| Formula | Symmetry | experimental value | Method | Cell volume per atom [A^3/atom] |
|---|---|---|---|---|
| Hf6O | R-3, No. 148 | - | r2SCAN meta-GGA | 19.4 |
| LuZrHgIn5 | P4/mmm, No. 123 | - | r2SCAN meta-GGA | 22.8 |
| Tl2InGaTe4 | P4_2/mcm, No. 132 | - | r2SCAN+rVV10 | 31.7 |
| hexagonal CdS | - | volume = 25.12 Å³/atom (diffraction) | r2SCAN meta-GGA | 25.4 |
| Rb4Bi3SbF16 | P1, No. 1 | - | GGA-PBEsol | 16.5 |
| AlRe2O6 | P4_2/mnm, No. 136 | - | r2SCAN meta-GGA | 10.0 |
| Ag3Ge | Pmmn | - | r2SCAN meta-GGA | 17.4 |
| BiNOF6 | P-1, No. 2 | - | r2SCAN+rVV10 | 14.0 |
| Mg4Cu4InSn3 | P-43m, No. 215 | - | r2SCAN meta-GGA | 19.8 |
| Ni15Zn4As | P4/mmm | - | r2SCAN meta-GGA | 11.1 |
| FeNbO4 | P-42_1m, No. 113 | FeNbO4 (P2/c): volume = 10.82 Å³/atom (diffraction) | r2SCANh | 11.0 |
| Zr2Rh2GeTe | P-4m2, No. 115 | - | GGA-PBEsol | 19.4 |
| CuMg4O5 | P-1 | - | r2SCAN+U+rVV10 | 9.3 |
| NaCa3Nb4N8 | R-3m | - | r2SCAN meta-GGA | 12.0 |
| AgNiAuO4 | P2/m, No. 10 | - | r2SCAN meta-GGA | 14.6 |
| Nb2ON2F | I4/mmm | - | r2SCAN meta-GGA | 11.9 |
| ReB2-type MnB2 | - | MnB2 (P6/mmm): volume = 7.92 Å³/atom (diffraction) | revTPSS | 7.5 |
| AlCr(BO3)2 | R-3, No. 148 | - | r2SCAN+U | 8.3 |
| Ni3InGa2 | P-3m1, No. 164 | - | r2SCAN meta-GGA | 13.2 |
| Cu4CdSn | F-43m, No. 216 | - | r2SCAN meta-GGA | 14.6 |
| SrZnSbAs | I4/mmm, No. 139 | - | r2SCAN+rVV10 | 24.9 |
| LiCa2NiN2 | P42/mnm | - | r2SCAN meta-GGA | 15.1 |
| SrCaMn2Bi2H2 | P4mm | - | HSE06 hybrid DFT | 22.1 |
| HfTa2TeO10 | I-4m2, No. 119 | - | HSE06 hybrid DFT | 13.7 |
| cubic SrMnO3 | - | SrMnO3 (P63/mmc): volume = 11.64 Å³/atom (diffraction) | r2SCAN+U | 11.0 |
| SrPbMn2Si2O9 | Pca2_1, No. 29 | - | r2SCAN+U | 12.8 |
| Sc3Os3Ge2Si | P-62m, No. 189 | - | r2SCAN meta-GGA | 15.7 |
| Zr2Nb4Pb | I4/mmm, No. 139 | - | r2SCAN meta-GGA | 20.1 |
| Cs4KBaNi6O12 | P-1, No. 2 | - | r2SCAN+U | 17.2 |
| AuZn2AlPo4 | I-42m, No. 121 | - | r2SCAN+rVV10 | 32.0 |
| Pt4ZnB2 | P-3m1, No. 164 | - | r2SCAN meta-GGA | 13.0 |
| La3BiFe4O12 | R3, No. 146 | - | r2SCAN+U | 12.2 |